DFT results

Calculations on SnPbSeTe (C2, no. 5) with HSE06 yield a volume of 32 A^3/atom. With HSE06, we obtain for Cr3Si-type Nb3Rh (+1% uniaxial strain along [110]) a calculated band gap of 0.0 eV. In experiments on unstrained Nb3Rh (Pm-3n), the band gap is 0 eV (a metal, no gap). With HSE12, we obtain for Sr2PdPt (R3m) an elastic constant C13 of 7.12 GPa, an elastic constant C33 of 26.27 GPa, an elastic constant C44 of 4.32 GPa, a Poisson's ratio νH in the Hill approximation of 0.344, a longitudinal sound velocity vl (polycrystalline) of 2.504 km s⁻¹ and a transverse wave speed cT in a polycrystalline solid of 1.222 km s⁻¹. With SevenNet-l3i5 (machine-learned potential), we obtain for B1 indium nitride (+1.5% uniaxial strain along [110]) an E(ε) − E(0) of 1.937 meV atom⁻¹ and a uniaxial tensile stress (negative in compression) of 3.137 GPa.